According to r2SCAN, orthorhombic FeLuO<sub>3</sub> has a mean atomic volume of 11.0 Å3/atom. Measurements on it find a volume of 10.94 Å³/atom (diffraction). At the r2SCAN level, Al<sub>4</sub>Se<sub>5</sub>S (Cm, monoclinic) shows a mean atomic volume of 24.8 Å3/atom. According to PET-OMat-S (machine-learned potential), Ti4Ru5Ga (P4/mmm) has a mean atomic volume of 14.5 Å3/atom. According to rev-vdW-DF2, W<sub>3</sub>S<sub>2</sub>Se<sub>4</sub> (P-6m2, hexagonal) has a mean atomic volume of 20.3 Å3/atom.